formula, symmetry, case, theory, computed band gap [eV], experimental value
cubic cesium thallium trichloride, "Fm-3m, no. 225", -, HSE06@PBE, 1.00, CsTlCl3 (perovskite): optical gap = 2.5 eV (approximate value)
ordered Ga0.75Al0.25N, "P-43m, no. 215", -, HSE06@PBE, 3.64, "Ga0.75Al0.25N (alloy): optical gap = 4.2 eV (film, nanostructure, 10 K, approximate absorption edge, waveguide layer in GaN quantum dot heterostructure, photoluminescence excitation)"
ordered Zr0.5Hf0.5H, "Pmm2, no. 25", on the lattice of ZrTiH2, TPSS, 0.00, -
double perovskite ReSr2LiO6, "Fm-3m, no. 225", "+3% uniaxial strain along [111], other dimensions held", r2SCAN+SOC, 2.09, -
InGa5N6, "P-3m1, no. 164", -, DFT (LDA), 0.49, -
B-tantalum(V) oxide, -, +1.2% biaxial strain in the (001) plane, HSE06@PBE, 4.92, unstrained Ta2O5 (phase not stated): band gap = 3.9 eV
Mo3HfN4, "P2/m, no. 10", -, DFT-PBE, 0.00, -
Au2O3 (digold trioxide), "Fdd2, no. 43", -, HSE06@PBE, 2.43, -
alpha-caesium lead iodide, "Pm-3m, no. 221", -, PBE0@PBE, 2.46, -
Pt3Co3Fe2, "P4mm, no. 99", "+1% uniaxial strain along [100], other dimensions held", DFT-PBEsol, 0.00, -
Cr4OS3Cl4, "Pmm2, no. 25", -, rev-vdW-DF2, 0.00, -
AlGa7P3As5, "Cm, no. 8", +1.6% biaxial strain in the (001) plane, r2SCAN+D3(BJ), 1.27, -
In3PAsSb, "Imm2, no. 44", -0.75% biaxial strain in the (100) plane, AM05, 0.00, -
Mo2TiC3, "P-6m2, no. 187", -, LDA (VWN), 0.00, -
GaN (gallium(III) nitride), -, -, GW (G0W0@PBE), 2.92, "band gap = 3.36 eV (300 K, direct)"
Cu4Zn4AsP3, P-43m, "+3% biaxial strain in the (001) plane, other dimensions held", r2SCAN+rVV10, 0.00, -
TiSi2O6, "C222, no. 21", -0.75% biaxial strain in the (001) plane, DFT-PBE, 4.08, -
ordered Ga1.5Al0.5O3, "Cm, no. 8", -, HSE06@PBE, 4.15, "Ga1.5Al0.5O3 (alloy, monoclinic beta, C2/m): band gap = 5.15 eV (film, XPS energy loss onset)"
GaAl2N2P, P21, on the lattice of GaAl2N2As, HSE06@PBE, 3.29, -
LuLiCs2Cl6, "R-3m, no. 166", -, DFT (LDA), 5.04, -
AgTlTeO3, Iba2, -, DFT-r2SCAN, 2.38, -
Zr3SiO8, P-43m, on the lattice of Zr3TiO8, GW (G0W0@PBEsol), 5.57, -
Co2LaYSi2, "P4mm, no. 99", at 2 GPa, DFT-PBEsol, 0.00, -
HfZrO4, P-4m2, -, GW (G0W0@PBE), 5.91, -